With HSE, we obtain for the Li_Pd defect (site 3 of 3) in vysotskite (PdS) (sublattice concentration 1/16) a calculated widest gap near the Fermi level of 0.873 eV. In experiments on undoped PdS (P42/m), the optical gap is 1.6 eV (at an unstated temperature).
With mBJ, we obtain for the Cd_Sb defect in rhombohedral SbSnPS₆ in R3, No. 146 (sublattice concentration 1/4) a calculated widest gap near the Fermi level of 0.896 eV and a calculated gap between filled and empty levels of 0.000 eV.
Calculations on As substituting for P in Ag2CuPS4 in I-4 (1 in 4) with HSE yield a calculated widest gap near the Fermi level of 1.929 eV and a calculated gap between filled and empty levels of 1.929 eV.
With HSE, we obtain for Ga3AlN2P2 in Amm2 a calculated widest gap near the Fermi level of 0.377 eV and a calculated gap between filled and empty levels of 0.377 eV.
Calculations on the Vac_Sr× defect in a sheet of Sr₂CaI₆ (45 atoms per supercell) with HISS yield a calculated widest gap near the Fermi level of 4.134 eV, a calculated gap between filled and empty levels of 0.801 eV, a net spin moment of the cell of 2 μB and a largest spin moment on one atom of 0.513 μB.
With DD-r2SCANH, we obtain for 3R-AgAlO₂ a calculated widest gap near the Fermi level of 3.216 eV and a calculated gap between filled and empty levels of 3.216 eV. As measured, it has an optical gap of 3.6 eV (powder, diffuse reflectance).
With HSEsol, we obtain for orthorhombic Hg₃Zn₂Te₅ in F222, No. 22 a calculated widest gap near the Fermi level of 0.689 eV and a calculated gap between filled and empty levels of 0.689 eV.
With HSE06+D3, we obtain for the S_Cl defect (site 3 of 3) in orthorhombic Zn₂Cl₃Br in Pmm2, No. 25 (sublattice concentration 1/12) a calculated widest gap near the Fermi level of 2.359 eV, a calculated gap between filled and empty levels of 2.040 eV, a net spin moment of the cell of 1 μB and a largest spin moment on one atom of 0.544 μB.
With r²SCAN, we obtain for a neutral Au-on-K antisite in Cs3KAu2P2 in Pm (32-atom cell) a calculated widest gap near the Fermi level of 0.762 eV and a calculated gap between filled and empty levels of 0.155 eV.
Calculations on the Vac_Ti× defect in monoclinic TiMnO₄ in P2₁/c, No. 14 (36 atoms per supercell) with HSE (remark: doubtful: the result may owe much to the strain of another method's geometry) yield a calculated widest gap near the Fermi level of 0.952 eV and a calculated gap between filled and empty levels of 0.952 eV.
Calculations on the Ti_Lu defect (site 2 of 2) in monoclinic Lu₂TaNbO₈ in P2, No. 3 (sublattice concentration 1/4) with HSE yield a calculated widest gap near the Fermi level of 2.628 eV, a calculated gap between filled and empty levels of 2.536 eV, a net spin moment of the cell of 1 μB and a largest spin moment on one atom of 0.721 μB.
Calculations on the Au_Sn defect in orthorhombic Sr₃Sn₂O₇ in Cmcm, No. 63 (sublattice concentration 1/4) with r²SCAN (remark: doubtful: the cell's symmetry or starting geometry may have kept it from a lower structure) yield a calculated widest gap near the Fermi level of 0.995 eV and a calculated gap between filled and empty levels of 0.000 eV.
With HSE, we obtain for P substituting for S in MgCdSTe in I212121 (1 in 8) a calculated widest gap near the Fermi level of 1.915 eV and a calculated gap between filled and empty levels of 0.000 eV.
Calculations on HfZr3S3Se5 in Cm with r2SCANh yield a calculated widest gap near the Fermi level of 1.235 eV and a calculated gap between filled and empty levels of 1.235 eV.
With GAM, we obtain for Te substituting for Sb (next to 3 Al and 1 Ga) in Ga3Al5As6Sb2 in Cm (1 in 6) (remark: doubtful) a calculated widest gap near the Fermi level of 0.283 eV.
With DD-r2SCANH, we obtain for 24R-SiC a calculated widest gap near the Fermi level of 2.974 eV and a calculated gap between filled and empty levels of 2.974 eV. Measurements on it find a band gap of 2.73 eV (24-layer polytype, optical).